DFT results

According to r²SCAN, for the best-conducting or the mean polarisation, Lu2Li3Te4 (R-3m, no. 166) (wavelength: 633, thickness: 10) has a lowest plasmon energy (best-conducting or mean polarization) of 1.26 eV. At the r2SCAN level, NiCoYP2 (I-4m2, no. 119) shows a magnetic moment per atom of 0.00 μB/atom. According to PBEsol with the coupling to phonons, MoTi3C4 (R-3m, no. 166) has a Sommerfeld coefficient of 8.45 mJ/(mol K²). At the r²SCAN+rVV10 level, LuCuS2 (P21/c) (remark: without LO-TO splitting) shows a highest optical phonon frequency at Γ of 338 1/cm. At the PBEsol, at 300 K with vibrations level, Pb3La4 (I-43d, no. 220) shows a vibrationally corrected PBEsol equilibrium volume at room temperature of 33.61 A^3/atom. Experiment gives Pb3La4 (I-43d) a volume of 33.81 Å³/atom (diffraction). According to r²SCAN+rVV10, In2Ca3N3 (I4/mmm, no. 139) has a mass density of 4.66 g cm⁻³, an atomisation energy per atom of 3.98 eV per atom and a total DOS at the Fermi energy of 0.239 per eV per atom. At the r2SCAN level, PbLi2TeO6 (R3, no. 146) shows a mass density of 6.76 g cm⁻³, an energy relative to the most stable decomposition products of 9 meV/atom and an atomisation energy per atom of 3.99 eV per atom. According to HSE06, Ta4Ca3O12F2 (R-3m, no. 166) has a calculated band gap of 5.11 eV.